First-principles data

When ErIrSi₃ (space group I4mm) is calculated with DFT-PBEsol, the density of states within about 0.2 eV of the Fermi level is 1.609 states/eV per atom, the spin polarisation near the Fermi level is -84.66 % and the largest spin moment on one atom is 2.471 μB.

We ran DFT-HSE06 on ScAl2Ga2N5 (space group I-4m2) (Imm2 order with 0% unlike pairs) and found that its energy relative to the Imm2 order with 40% unlike pairs is 0.652 meV/atom.

When Y₃Sc₃AsTe₅ (space group Cm) is calculated with r²SCAN+rVV10, the calculated band gap is 0.00 eV.

We ran DFT-r2SCAN on Co₂Ni₂AgAl₅ (space group P2/m) (at 4 GPa) and found that its lattice constant a is 6.481 Å, its lattice constant b is 2.794 Å, its lattice constant c is 6.682 Å, its density is 6.563 g/cm³, its mean distance to the nearest neighbour is 2.459 Å and its shortest distance from Al to its first shell of neighbours is 2.414 Å.

When HfTiSn₂Se₂Te₆ (space group P1) is calculated with HSE06+D3(BJ), the density of states within about 0.4 eV of the Fermi level is 0.249 states/eV per atom.

We ran DFT (LDA) on Ba₂BiTaO₆ (space group C2/m) (-0.75% uniaxial strain along [001]) and found that its volume is 15.1 Å³/atom.

When unstrained AgGaS2 (chalcopyrite, I-42d) is measured, the band gap is 2.63 eV (direct). We ran evGW0@r²SCAN on chalcopyrite AgGaS₂ (space group I4̄2d) (+1.6% biaxial strain in the (100) plane) and found that its calculated band gap is 2.37 eV.

When Sr₂CrNbO₆ (space group C2/m) (spins alternating (010) planes) is calculated with DFT-PBEsol, the volume is 12.0 Å³/atom.

We ran HSE12s on Ti₁₀TaNb (space group C2/m) and found that its density of states within about 0.4 eV of the Fermi level is 1.104 states/eV per atom.

We ran DFT-HSE06 on Zn₄InGaO₇ (space group P6₃/mmc) and found that its calculated smallest direct gap is 2.752 eV.

When SmSnO (space group P4/nmm) is calculated with DFT-HSE06, the net magnetic moment is 1.68 μB/atom.

When OsFeP2 (space group P21/m) is calculated with PBEsol+DMFT, the largest lasting moment of a d shell in the paramagnet is 0.219 μB, the largest instantaneous moment of a d shell is 1.622 μB and the mass enhancement of the quasiparticles is 1.229.

Experimentally, La2Fe2O3S2 (anti-Sr2MnO2Mn2Sb2 type, tetragonal, I4/mmm) has an ordered moment of 3.3 μB (for Fe, 1.8 K, neutron powder diffraction). We ran MVS on La₂Fe₂O₃S₂ (space group I4/mmm) (spins ferromagnetic) and found that its density of states within about 0.2 eV of the Fermi level is 0.256 states/eV per atom, its spin polarisation near the Fermi level is -100 % and its largest spin moment on one atom is 3.554 μB.

We ran SevenNet-0 (machine-learned potential) on ZrTiNi2Ge2 (space group Pmn21) (remark: without LO-TO splitting) and found that its highest zone-center phonon frequency is 250 cm-1.

We ran HSE03 on MgLi2SiS4 (space group I-42m) and found that its calculated band gap is 4.09 eV.

We ran SevenNet-0 (machine-learned potential) on Sr₂Bi₂O₇ (space group Imma) and found that its shear modulus (Hill average) is 50.63 GPa, its Young's modulus (Hill average) is 129.4 GPa, its Poisson's ratio (Hill average) is 0.278, its longitudinal speed of sound in a polycrystal is 4.944 km/s, its transverse speed of sound in a polycrystal is 2.740 km/s and its elastic Debye temperature is 362.3 K.